Calculated properties

compound & space group & method & result & expt. \\
\hline
monoclinic Pt2MgK2O6 & C2/m & r2SCAN meta-GGA & calculated direct gap Eg^dir 2.63 eV; calculated E_gap with SO coupling 2.32 eV & - \\
cubic ZrAu3NaSe4 & P-43m & HSE06 hybrid DFT & calculated direct gap Eg^dir 1.16 eV; calculated E_gap with SO coupling 0.91 eV; calculated minimum direct band gap with spin-orbit coupling 1.00 eV & - \\
tetragonal Sc2Ba3O6 & I4/mmm & GW (G0W0@r²SCAN) & calculated direct gap Eg^dir 3.80 eV; VBM quasiparticle weight Z 0.75; QP renormalization factor Z_CBM 0.83; calculated E_gap with SO coupling 3.80 eV; calculated minimum direct band gap with spin-orbit coupling 3.80 eV & - \\
trigonal Ga2Ca2O2Se3 & P-3m1 & HSE06 hybrid DFT & calculated direct gap Eg^dir 0.66 eV; calculated E_gap with SO coupling 0.53 eV; calculated minimum direct band gap with spin-orbit coupling 0.53 eV & - \\
TlIn(CO3)2 & C2/c & HSE06 hybrid DFT & calculated direct gap Eg^dir 5.39 eV; calculated E_gap with SO coupling 5.37 eV; calculated minimum direct band gap with spin-orbit coupling 5.38 eV & - \\
orthorhombic AgSeH & Aem2 & HSE06 hybrid DFT & calculated direct gap Eg^dir 2.38 eV; calculated E_gap with SO coupling 1.73 eV & - \\
Na2AgOsCl8 & P2/m & HSE06 hybrid DFT & calculated direct gap Eg^dir 0.43 eV & - \\
coesite (SiO2) & C2/c & GW (G0W0@r²SCAN) & calculated direct gap Eg^dir 9.75 eV; VBM quasiparticle weight Z 0.82; QP renormalization factor Z_CBM 0.87 & SiO2 (P42/mnm): optical gap = 8.75 eV (single crystal, 290 K, optical absorption threshold) \\